First-principles data

Task: estimate the HSE06 result for α-PbO2-type tin dioxide (ε_[001] = -1.2%, uniaxial).
Answer: calculated band gap 3.3 eV
In experiments on SnO2 (Pbcn), the band gap is 3.74 eV (film, optical transmission).

Task: estimate the HSE06 result for cubic Pd2CuSn (space group Fm-3m) (under 4 GPa pressure).
Answer: V/N 15 A^3/atom

Q: What does r2SCAN-L give for orthorhombic Sc2TiN3 (space group Cmmm)?
A: The V/N is 11 A^3/atom.

Q: What does AM05 give for triclinic Mg2MnAs2O8 (space group P-1) (remark: doubtful)?
A: The mh* (harmonic average over directions) is 4.463 m0.

Task: estimate the LDA result for monoclinic Co2Ni2PtAl5 (space group P2/m) (remark: doubtful: it includes the strain energy of another functional's geometry).
Answer: formation energy -0.7 eV per atom

Task: estimate the WC result for rhombohedral BiCrF6 (space group R-3) (remark: doubtful: it relaxed to a cell whose proportions differ from the given one's by over 8%).
Answer: formation energy -2.6 eV per atom

Q: What does EV93 give for monoclinic ordered Hf0.5Zr0.5Ag4 (space group C2/m)?
A: The density of states N(E) averaged over approximately EF ± 0.2 eV is 0.452 states/eV per atom.

Task: estimate the rev-vdW-DF2 result for HfSbO4 (space group C2/m).
Answer: V/N 14 A^3/atom